{"compound": "La2SbO2", "space_group": "I4/mmm", "method": "SevenNet-l3i5 (machine-learned potential)", "volume per atom [A^3/atom]": 23}
{"compound": "Al₄Sb₂AsP", "space_group": "P4̄2m", "method": "PET-MAD-S 1.6 (machine-learned potential)", "K0 [GPa]": 60}
{"compound": "TaBiPb₂O₆", "space_group": "R3̄", "system": "under uniaxial strain of -1% in the [112̄0] direction", "method": "DFT-PBE", "lattice parameter a [Å]": 6.160, "c-axis length [Å]": 14.25, "density ρ [g/cm3]": 9.652, "average distance from each atom to its closest neighbor [Å]": 2.158, "d_min(O–first shell) [Å]": 2.011, "d_max from O to its first coordination shell [Å]": 2.019}
{"compound": "Zn₂CdMg₃Te₆", "space_group": "P3m1", "method": "MACE-MPA-0+D3(BJ) (machine-learned potential)", "enthalpy of formation [eV per atom]": -0.6}
{"compound": "antifluorite ReK₂Br₆", "space_group": "Fm3̄m", "system": "under biaxial strain of +2.4% in the (001) plane, other dimensions fixed", "method": "DFT (r2SCAN)", "remark": "not the ground state", "maximum local spin moment [μB]": 2.524, "E(ε) − E(0) [meV/atom]": 3.130, "⟨σ∥⟩ (tension positive) [GPa]": 0.670}
{"compound": "AgK₂SbBr₆", "space_group": "Fm3̄m", "method": "LAK", "remark": "doubtful: it includes the strain energy of another functional's geometry", "enthalpy of formation [eV per atom]": -1.3}
{"compound": "Na3As-type Na₃Sb", "system": "biaxial ε∥ = -0.75%, (0001) plane", "method": "DFT (r2SCAN)", "lowest optical phonon frequency at Γ (imaginary shown as negative) [cm^-1]": 47.86}
{"compound": "HfSi5C4Ge2", "space_group": "Pmm2", "method": "DFT-PBE", "lattice parameter a [Å]": 3.381, "unit-cell edge length b [Å]": 3.393, "c-axis length [Å]": 15.11, "density ρ [g/cm3]": 4.907, "average distance from each atom to its closest neighbor [Å]": 2.055, "d_min(Ge–first shell) [Å]": 2.303}
{"compound": "MoO3", "system": "sheet", "method": "vdW-DF", "harmonic mean of the directional hole effective masses [mₑ]": 1.253}
{"compound": "AlCN₂", "space_group": "P6₃/mmc", "method": "PET-OMAD-S (machine-learned potential)", "volume per atom [A^3/atom]": 9}
{"compound": "cubic CdSe", "space_group": "F4̄3m", "system": "under uniaxial strain of -1.5% in the [001] direction", "method": "DFT-PBE", "volume per atom [A^3/atom]": 30, "measured": "unstrained CdSe (P63mc): volume 28.05 Å³/atom (diffraction)"}
{"compound": "Cu₆Pt", "space_group": "R3̄m", "method": "PET-OMAD-S (machine-learned potential)", "volume per atom [A^3/atom]": 12}
{"compound": "ordered ZnS₀.₅Se₀.₅", "space_group": "P3m1", "system": "biaxial ε∥ = -1.2%, (0001) plane", "method": "DFT (r2SCAN)", "me* [mₑ]": 0.17}
{"compound": "zinc blende AlP", "system": "biaxial ε∥ = -1.6%, (001) plane", "method": "PBE+D3(BJ)", "harmonic mean of the directional hole effective masses [mₑ]": 0.366, "E(ε) − E(0) [meV/atom]": 4.312, "⟨σ∥⟩ (tension positive) [GPa]": -2.179}
{"compound": "TiGe₂O₆", "space_group": "C2", "system": "with the lattice vectors of TiSi₂O₆", "method": "DFT-PBEsol", "lowest optical phonon frequency at Γ (imaginary shown as negative) [cm^-1]": 94.83, "average ε∞": 3.324}
{"compound": "GaCu₄AsO₈", "space_group": "I4̄m2", "method": "PET-OMat-S (machine-learned potential)", "elastic stiffness coefficient c44 [GPa]": 31.22}